DFT results

With r²SCAN+rVV10, we obtain for Fr3RbS2 (P-4m2, No. 115) a volume of 44.6 Å³ per atom.

With DFT-r2SCAN, we obtain for Rh2Al5 (P6_3/mmc, No. 194) a volume of 15.1 Å³ per atom.

Calculations on Ba3Sn2Sb4 (C2/c, No. 15) with r²SCAN+rVV10 yield a volume of 39.3 Å³ per atom.

With r²SCAN+U+rVV10, we obtain for alpha-molybdenum(II) chloride a volume of 24.6 Å³ per atom. In the lab, it shows a volume of 24.79 Å³/atom (diffraction).

Calculations on FeBrF3 (P2_1, No. 4) with r²SCAN+U+rVV10 yield a volume of 16.6 Å³ per atom.

With DFT-r2SCAN, we obtain for ZrFe4Au (F-43m, No. 216) a volume of 14.2 Å³ per atom.

Calculations on Rb4CuAuP2 (C2/m, No. 12) with r²SCAN+rVV10 yield a volume of 29.1 Å³ per atom.

Calculations on KBa3RuO6 (R-3c) with DFT-r2SCAN yield a volume of 16.9 Å³ per atom.

Calculations on Ni5Si (Amm2, No. 38) with DFT-r2SCAN yield a volume of 10.5 Å³ per atom.

Calculations on Mg2Ir3Sn (Cmmm, No. 65) with DFT-r2SCAN yield a volume of 15.4 Å³ per atom.

With DFT-r2SCAN, we obtain for Na3CeSc2S6 (C2/m, No. 12) a volume of 21.7 Å³ per atom.

With DFT-r2SCAN, we obtain for SrPdAu2Ge (Imm2, No. 44) a volume of 21.0 Å³ per atom.

Calculations on V2NiRu (P4/mmm, No. 123) with DFT-r2SCAN yield a volume of 12.6 Å³ per atom.

Calculations on LaAs3 (C2/m, No. 12) with DFT-r2SCAN yield a volume of 23.7 Å³ per atom.

With r²SCAN+rVV10, we obtain for Y2N (R-3m) a volume of 21.0 Å³ per atom.

With DFT-r2SCAN, we obtain for Rb2BaZn3F12 (R-3m, No. 166) a volume of 15.5 Å³ per atom.

With DFT-r2SCAN, we obtain for Pb5(PO4)3I (P63/m) a volume of 16.1 Å³ per atom. In experiments on it, the volume is 15.16 Å³/atom (diffraction).

With DFT-r2SCAN, we obtain for BaSrGa4 (Immm) a volume of 27.4 Å³ per atom.

With r²SCAN+rVV10, we obtain for La4Sb2O (P2_1/m, No. 11) a volume of 30.2 Å³ per atom.

With DFT-r2SCAN, we obtain for TaMnIrZn (I-4m2, No. 119) a volume of 14.8 Å³ per atom.

With DFT-r2SCAN, we obtain for W2Fe3Ga2 (R3m, No. 160) a volume of 13.2 Å³ per atom.

With DFT-r2SCAN, we obtain for PtScF6 (P-1, No. 2) a volume of 13.8 Å³ per atom.

With r²SCAN+U, we obtain for CuNiPdO4 (Imma) a volume of 10.7 Å³ per atom.

Calculations on Ta2AlB6 (P6/mmm, No. 191) with DFT-r2SCAN yield a volume of 8.9 Å³ per atom.